{"compound": "In2Al3P5", "space_group": "R3m", "system": "-1.5% biaxial strain in the (10-10) plane", "method": "SevenNet-l3i5+D3(BJ) (machine-learned potential)", "cell volume per atom [Å^3/atom]": 21.7}
{"compound": "tin carbide", "space_group": "#186", "system": "[112̄0] axis strained uniaxially by +0.8%", "method": "DFT (LDA)", "cell volume per atom [Å^3/atom]": 15.9}
{"compound": "RuTeSe", "space_group": "#10", "method": "DFT (r2SCAN)", "cell volume per atom [Å^3/atom]": 21.0}
{"compound": "LaAg₃Sb₂", "space_group": "#164", "method": "vdW-DF2", "cell volume per atom [Å^3/atom]": 27.3}
{"compound": "Pd5Cu4", "space_group": "I4/mmm", "system": "+2% biaxial strain in the (100) plane", "method": "HSE12s", "cell volume per atom [Å^3/atom]": 14.1}
{"compound": "Zr₃Ga₃Al₂", "space_group": "#47", "method": "PET-OMAD-S (machine-learned potential)", "cell volume per atom [Å^3/atom]": 17.7}
{"compound": "Ag₈CuSn₃", "space_group": "#156", "system": "under an applied pressure of 2 GPa", "method": "HSE06+D3(BJ)", "cell volume per atom [Å^3/atom]": 17.9}
{"compound": "MgScTi4Ni6", "space_group": "I4/mmm", "system": "-1.6% uniaxial strain along [110]", "method": "DFT-PBEsol", "cell volume per atom [Å^3/atom]": 13.7}
{"compound": "NiCu₅", "space_group": "#10", "method": "EAM (force field)", "cell volume per atom [Å^3/atom]": 11.7}
{"compound": "Si₃Ge₅", "space_group": "#215", "method": "GFN1-xTB (tight binding)", "cell volume per atom [Å^3/atom]": 23.4}
{"compound": "PbPtO₄", "space_group": "#109", "method": "TM", "cell volume per atom [Å^3/atom]": 12.6}
{"compound": "MgLaNi₂In₂", "space_group": "#164", "method": "MACE-MPA-0 (machine-learned potential)", "cell volume per atom [Å^3/atom]": 21.0}
{"compound": "PdSn₃", "space_group": "#59", "system": "(001) in-plane biaxial strain of -1%", "method": "DFT (r2SCAN)", "cell volume per atom [Å^3/atom]": 23.2, "experimental value": "unstrained PdSn3 (Cmce): volume 22.45 Å³/atom (diffraction)"}
{"compound": "Ni2SiO4", "space_group": "Fd-3m", "method": "rigid-ion Morse (force field)", "cell volume per atom [Å^3/atom]": 9.5, "experimental value": "volume 9.30 Å³/atom (296 K, diffraction)"}
{"compound": "Sr₂PtAuIn₁₂", "space_group": "#139", "method": "AM05", "cell volume per atom [Å^3/atom]": 25.9}
{"compound": "Hf₂GeSiO₈", "space_group": "#10", "method": "DFT (r2SCAN)", "cell volume per atom [Å^3/atom]": 10.5}